| crystal | symmetry | system | theory | remark | magnetic moment per atom [Bohr magnetons per atom] | expt. |
|---|---|---|---|---|---|---|
| Sc2FeRu | P4/mmm | - | LDA | - | 0.21 | - |
| Ba2OsBiO6 | R-3 | at p = 1.5 GPa | GGA-PBEsol | not the ground state | 0.30 | - |
| CrFeCoSi | F-43m | - | OFR2 | doubtful | 0.74 | CrFeCoSi (alloy, Fm-3m): saturation moment per atom 0.705 μB (saturation magnetization) |
| FePdPt2 | P4/mmm | - | GGA-PBEsol | - | 1.07 | - |
| SmLa2O4Br | P4/mmm | - | HISS | - | 0.62 | - |
| ordered Mn2FeGe0.5Si0.5 | P-4m2 | at p = 4 GPa | HSE | doubtful: it relaxed to a cell whose proportions differ from the given one's by over 8% | 2.70 | - |
| ordered MnCd0.5Zn0.5O2 | I-42m | lattice fixed to that of Mg2CdZnO4 | GGA-PBEsol | - | 1.23 | - |
| YLuCo2C2 | Fmmm | - | r²SCAN | - | 0.36 | - |
| Ba2Fe2OS2F2 | I4/mmm | - | GGA-PBEsol | - | 0.83 | - |
| Li2MnSnSe4 | I-4 | +3% biaxial strain in the (001) plane | r²SCAN | - | 0.00 | - |
| Mn3PtN antiperovskite | - | - | HSE | not the ground state | 2.41 | - |
| MnNiSe2 | P-4m2 | - | rVV10+SOC | doubtful: the run may have ended in a false, metastable or unconverged electronic or spin state | 0.62 | - |
| VS2 | P63mc | - | rVV10+SOC | - | 0.18 | - |
| TiCo2Sn | I4/mmm | - | GGA-PBEsol | - | 0.50 | TiCo2Sn (Fm-3m): saturation moment per atom 0.49 μB |
| FeMn4 | I4/m | at p = 8 GPa | r2SCAN+SOC | - | 0.00 | - |
| WHfVO6 | P2 | - | HSE | - | 0.11 | - |
| Hf2VPd2 | I4/mmm | - | PBEsol+SOC | doubtful: the run may have ended in a false, metastable or unconverged electronic or spin state | 0.00 | - |
| hexagonal Gd2O3 | P-3m1 | -3.6% (10-10) biaxial strain, out-of-plane dimension fixed | HSE | - | 2.80 | - |
| Fe2PdPt | I-4m2 | - | GGA-PBEsol | - | 1.63 | - |
| Mn2AlB2 MAB phase | Cmmm | - | r²SCAN | - | 0.19 | - |
| MnRuBi4 | P2/m | - | r²SCAN | not the ground state | 0.69 | - |
| MgMn3OTe3 | C2 | - | r²SCAN | - | 0.00 | - |
| L21 Co2FeAl | - | uniaxial strain ε = -1.2% along [001] | HSE | - | 1.26 | unstrained Co2FeAl (Fm-3m): saturation moment per atom 1.38 μB |
| RbFeS2 | C2/c | on the lattice of RbFeSe2 | r²SCAN | - | 0.00 | - |